Ba2AgAuSb2 (barium silver gold antimonide) in No. 7, +1% strain along the [100] axis, no transverse cell relaxation by SevenNet-0 (machine-learned potential) (remark: without LO-TO splitting) -> ω_max(Γ) 130 cm^-1
Ge3Si5 in I-42m by RPA@r²SCAN -> E_f 0.01 eV per atom
calcium zirconate in No. 63 by HISS+SOC -> volume per atom 12.5 Å³/atom; vs expt.: CaZrO3 (Pm-3m): volume 12.99 Å³/atom (diffraction)
NaAuBaTe2 (sodium gold barium telluride) in No. 13 by r²SCAN -> directionally averaged hole effective mass (harmonic mean) 0.598 m_e, ω_max(Γ) of the simulation cell 192.8 cm^-1
hexagonal CoNiP in No. 189 by r²SCAN (remark: without LO-TO splitting) -> ω_max(Γ) 434 cm^-1
MnAlF5 in Immm, +0.8% biaxial strain in the (100) plane by GGA-PBEsol (remark: without LO-TO splitting) -> ω_max(Γ) 674 cm^-1
TaCrMn in Imma by WC -> DOS within ~0.2 eV of E_F 1.217 states/eV per atom, spin polarization near the Fermi level 20.04 %, largest single-site spin moment (m_max) 1.041 μ_B
Ga4BAs5 in I-4m2 by PET-OMAD-S (machine-learned potential) -> volume per atom 20.7 Å³/atom